Task: estimate the r²SCAN+SOC result for monoclinic Ga2NSb in No. 8.
Answer: N(E) within ~0.2 eV of EF 0.177 states/eV per atom

Q: What does LDA (VWN) give for trigonal TlSbTeO6 in No. 149?
A: The calculated minimum direct band gap is 1.984 eV.

Task: estimate the TM result for monoclinic Bi2AsSeS in No. 12.
Answer: mixing enthalpy with respect to C2/m Bi2AsS2 and C2/m Bi2AsSe2 0.548 meV/atom

Q: What does r²SCAN give for monoclinic sodium ozonide in No. 4 (-0.5% uniaxial strain along [001])?
A: The volume is 13.0 A^3/atom.
As measured, unstrained NaO3 (Imm2) has a volume of 13.33 Å³/atom (diffraction).

Task: estimate the r²SCAN result for SiGeO4 in P1 (at 2 GPa).
Answer: volume 12.3 A^3/atom

Q: What does PBEsol give for tetragonal Cd2BeS2Te in No. 119?
A: The electron effective mass m* is 0.13 m_0.

Q: What does GAM give for CoCuPd8 in Cmmm (at 3 GPa)?
A: The net magnetization is 0.44 μB/atom.

Q: What does PBEsol+DMFT give for cubic MnCo2Ge in No. 225 (at 5 GPa)?
A: The largest screened d-shell local moment in the paramagnetic phase is 3.359 μB and the largest instantaneous d-electron local moment is 3.546 μB.

Q: What does TASK give for trigonal ordered Cd0.5Zn0.5S0.5Se0.5 in No. 156 (-2.4% biaxial strain in the (0001) plane)?
A: The calculated electronic band gap is 2.56 eV.
As measured, Cd0.5Zn0.5S0.5Se0.5 (wurtzite, P63mc) has a band gap of 2.45 eV (film, 300 K, optical transmission).

Task: estimate the PBEsol result for trigonal MoTaNb2C2 in No. 156.
Answer: heat of formation -0.50 eV per atom

Q: What does HSE06 give for orthorhombic BaCdAu2Zn in No. 22 (remark: doubtful)?
A: The N(E) within ~0.4 eV of EF is 0.425 states/eV per atom.

Q: What does HISS give for trigonal BeZn2Se3 in No. 156 (at 1 GPa)?
A: The softest optical mode frequency at q = 0 (negative if unstable) is 54.30 cm⁻¹.

Task: estimate the HSE06 result for orthorhombic Ba2CuPdGe6 in No. 38.
Answer: heat of formation -0.49 eV per atom

Task: estimate the r²SCAN result for orthorhombic BaAu2PbTe4 in No. 23 (remark: without LO-TO splitting).
Answer: maximum zone-center phonon frequency (no LO-TO splitting) 179 cm⁻¹

Q: What does r²SCAN+D3(BJ) give for monoclinic InGaSe2Te in No. 8 (-1.5% biaxial strain in the (001) plane)?
A: The softest optical mode frequency at q = 0 (negative if unstable) is 14.80 cm⁻¹.

Task: estimate the PBEsol result for tetragonal ordered MgInBr0.5Cl2.5 in No. 139.
Answer: incompressibility 36 GPa

Q: What does HSE06 give for hexagonal SrAuSb in No. 187 (+1.6% uniaxial strain along [11-20])?
A: The calculated electronic band gap is 0.00 eV.

Q: What does PET-OMAD-S (machine-learned potential) give for orthorhombic MgSe2 in No. 58?
A: The Voigt–Reuss–Hill shear modulus is 20.17 GPa, the VRH-averaged elastic modulus E is 53.46 GPa, the Voigt-Reuss-Hill Poisson ratio ν_VRH is 0.325, the isotropic aggregate VP is 4.186 km/s, the polycrystalline shear wave velocity is 2.130 km/s and the elastic Debye temperature θD is 251.0 K.

Task: estimate the HSE06 result for monoclinic Zr2CoSi2 in No. 12 (+1.6% uniaxial strain along [010]).
Answer: N(E) within ~0.2 eV of EF 0.446 states/eV per atom, energy relative to the unstrained structure 2.522 meV/atom and uniaxial tensile stress (negative in compression) 3.391 GPa

Q: What does PBEsol give for rhombohedral V2CAl in No. 166 (on the lattice of V2CSn)?
A: The ρph(300 K) in the ab plane is 51.84 μΩ-cm, the c-axis electron-phonon resistivity at 300 K is 48.54 μΩ-cm, the total EPC strength λ is 0.719 and the electron mean free path (EMFP) at 300 K is 2.498 nm.
Experiment gives unstrained V2CAl (P63/mmc) a resistivity of 80 μΩ cm (polycrystal, 295 K, four-probe).

Task: estimate the r²SCAN result for orthorhombic W4TiC5 in No. 38.
Answer: heat of formation -0.19 eV per atom

Task: estimate the HSE06 result for anatase-type zirconium dioxide (+2.4% biaxial strain in the (110) plane, other dimensions held).
Answer: calculated minimum direct band gap 5.600 eV
In the lab, unstrained ZrO2 (monoclinic, P21/c) shows a smallest direct gap of 5.3 eV (electron energy loss spectroscopy).

Task: estimate the PET-MAD-S 1.6 (machine-learned potential) result for LiScRhP in F-43m (remark: without LO-TO splitting).
Answer: maximum zone-center phonon frequency (no LO-TO splitting) 370 cm⁻¹

Q: What does DSH+SOC give for ZnCd4S2Se3 in R3m?
A: The calculated electronic band gap is 1.83 eV.

Q: What does SCAN0 give for trigonal MgZn2SeTe2 in No. 156 (+3.6% uniaxial strain along [0001])?
A: The calculated electronic band gap is 2.19 eV.

Task: estimate the optB88-vdW result for orthorhombic ordered PbGe0.5Sn0.5 in No. 25 (at 4.5 GPa).
Answer: N(E) within ~0.2 eV of EF 0.225 states/eV per atom

Task: estimate the r²SCAN result for monoclinic Y3Ag4InS8 in No. 12 (remark: doubtful: it includes the strain energy of another functional's geometry).
Answer: heat of formation -1.26 eV per atom

Q: What does mBEEF give for rhombohedral silver(I) nitrate in No. 167 (+3% shear strain between [0001] and [11-20])?
A: The energy relative to the unstrained structure is 0.021 meV/atom and the shearing stress is 0.249 GPa.

Q: What does HSE06+D3(BJ) give for trigonal TaZrS3Te in No. 156?
A: The heat of formation is -1.24 eV per atom.

Task: estimate the PET-OMat-S+D3(BJ) (machine-learned potential) result for monoclinic ordered In0.75Ga0.25Te0.5S0.5 in No. 8.
Answer: Voigt–Reuss–Hill shear modulus 11.66 GPa, VRH-averaged elastic modulus E 30.25 GPa, max. Γ phonon freq. (computed cell) 280.6 cm⁻¹ and Voigt-Reuss-Hill Poisson ratio ν_VRH 0.297

Q: What does PBEsol give for trigonal In2NAs in No. 156 (-1.5% biaxial strain in the (10-10) plane)?
A: The room-temperature resistivity is 70.0 μΩ-cm.

Q: What does HSE06 give for monoclinic Mg5HgO6 in No. 12?
A: The calculated minimum direct band gap is 3.447 eV, the Voigt–Reuss–Hill shear modulus is 84.36 GPa, the VRH-averaged elastic modulus E is 214.8 GPa, the Voigt-Reuss-Hill Poisson ratio ν_VRH is 0.273, the isotropic aggregate VP is 6.909 km/s and the polycrystalline shear wave velocity is 3.861 km/s.